{"compound": "Ag2Al intermetallic", "space_group": "P4/nmm, #129", "method": "DFT (PBEsol)", "remark": "doubtful", "DOS within ~0.2 eV of E_F [states/eV per atom]": 0.308}
{"compound": "AuInBi intermetallic", "space_group": "P63mc, #186", "method": "r2SCAN meta-GGA", "DOS within ~0.2 eV of E_F [states/eV per atom]": 0.459}
{"compound": "TaNi2Al5", "space_group": "I4/mmm", "method": "r2SCAN+rVV10", "DOS within ~0.2 eV of E_F [states/eV per atom]": 0.263}
{"compound": "titanium zinc nitride Ti3ZnN", "space_group": "P63/mmc, #194", "system": "(10-10) surface plane, 19.6 Å film", "method": "DFT-LDA", "DOS within ~0.2 eV of E_F [states/eV per atom]": 0.626}
{"compound": "FeCo5 intermetallic", "space_group": "P-62m, #189", "system": "(10-10) surface plane, 3.7 Å film", "method": "DFT-LDA", "DOS within ~0.2 eV of E_F [states/eV per atom]": 1.326, "highest spin magnetic moment among all atomic sites [μ_B]": 2.486}
{"compound": "C14 ZrV2", "system": "(10-10) surface plane, 8.9 Å film", "method": "vdW-DF2", "DOS within ~0.2 eV of E_F [states/eV per atom]": 1.497}
{"compound": "CaCo2P2", "space_group": "I4/mmm", "method": "DFT (PBEsol)", "DOS within ~0.2 eV of E_F [states/eV per atom]": 0.569, "spin polarization around the Fermi energy [%]": 29.13, "highest spin magnetic moment among all atomic sites [μ_B]": 0.515, "experiment": "ordered moment 0.32 μB (collapsed tetragonal, powder, for Co, neutron diffraction)"}
{"compound": "manganese iron boride MnFeB3", "space_group": "Cmcm, #63", "method": "r2SCAN meta-GGA", "DOS within ~0.2 eV of E_F [states/eV per atom]": 0.425, "spin polarization around the Fermi energy [%]": -30.90, "highest spin magnetic moment among all atomic sites [μ_B]": 2.209}
{"compound": "ZrPd2Al5 intermetallic", "system": "(100) surface slab, about 10 Å thick (on the ordered crystal's own axes), with In for the outermost Al", "method": "DFT (PBEsol)", "remark": "doubtful", "DOS within ~0.2 eV of E_F [states/eV per atom]": 0.427}
{"compound": "platinum palladium telluride Pt2PdTe6", "space_group": "P-31m, #162", "system": "(10-10) surface plane, 12.1 Å film", "method": "r2SCAN meta-GGA", "DOS within ~0.2 eV of E_F [states/eV per atom]": 0.451}
{"compound": "Ti2Al", "space_group": "P63/mmc", "system": "(10-10) surface, 11.7 Å film", "method": "HSE12s", "DOS within ~0.2 eV of E_F [states/eV per atom]": 0.712}
{"compound": "zirconium tantalum telluride Zr3TaTe8", "space_group": "R-3m, #166", "system": "two-dimensional structure, 1 layer", "method": "r2SCAN+D3(BJ)", "remark": "doubtful", "DOS within ~0.2 eV of E_F [states/eV per atom]": 0.363}
{"compound": "KNa2CrO4", "space_group": "I-42m", "method": "r2SCAN meta-GGA", "remark": "doubtful", "DOS within ~0.2 eV of E_F [states/eV per atom]": 0.276}
{"compound": "Ba5As2", "space_group": "C2/c", "system": "(001) surface, 4.3 Å film", "method": "r2SCAN meta-GGA", "DOS within ~0.2 eV of E_F [states/eV per atom]": 1.085}
{"compound": "Ti5RhCo4 intermetallic", "space_group": "P4/mmm, #123", "system": "(110) surface plane, 8.3 Å film", "method": "DFT (PBEsol)", "remark": "doubtful", "DOS within ~0.2 eV of E_F [states/eV per atom]": 0.933, "highest spin magnetic moment among all atomic sites [μ_B]": 0.117}
{"compound": "ScSi", "space_group": "Pnma", "system": "(001) surface, 7.9 Å film", "method": "DFT-LDA", "DOS within ~0.2 eV of E_F [states/eV per atom]": 0.918}
{"compound": "ZrTiSn intermetallic", "space_group": "P4/nmm, #129", "system": "(100) surface plane, 9.9 Å film", "method": "HSE12", "DOS within ~0.2 eV of E_F [states/eV per atom]": 0.555}
{"compound": "BaGa intermetallic", "space_group": "I4/mmm, #139", "system": "(100) surface plane, 11.0 Å film", "method": "HSE06 hybrid DFT", "remark": "doubtful", "DOS within ~0.2 eV of E_F [states/eV per atom]": 0.750}
{"compound": "YPdBC", "space_group": "P4/nmm", "system": "(100) surface, 11.1 Å film", "method": "DFT-LDA", "DOS within ~0.2 eV of E_F [states/eV per atom]": 0.241}
{"compound": "BaCu2Ga5 intermetallic", "space_group": "Immm, #71", "system": "(010) surface plane, 17.7 Å film", "method": "r2SCAN+SOC", "DOS within ~0.2 eV of E_F [states/eV per atom]": 0.310}
{"compound": "L12 Pt3Sn", "space_group": "Pm-3m, #221", "system": "(111) surface plane, 11.6 Å film", "method": "r2SCAN meta-GGA", "DOS within ~0.2 eV of E_F [states/eV per atom]": 0.732}
{"compound": "MnCo intermetallic", "space_group": "Pmma, #51", "system": "(100) surface plane, 11.6 Å film", "method": "v2-sregTM", "DOS within ~0.2 eV of E_F [states/eV per atom]": 1.212}
{"compound": "Nb2CSe2", "space_group": "P-3m1, #164", "method": "vdW-DF-C09", "DOS within ~0.2 eV of E_F [states/eV per atom]": 0.203}
{"compound": "TaW5", "space_group": "C2/m", "system": "(110) surface, 6.0 Å film", "method": "r2SCAN meta-GGA", "DOS within ~0.2 eV of E_F [states/eV per atom]": 0.787}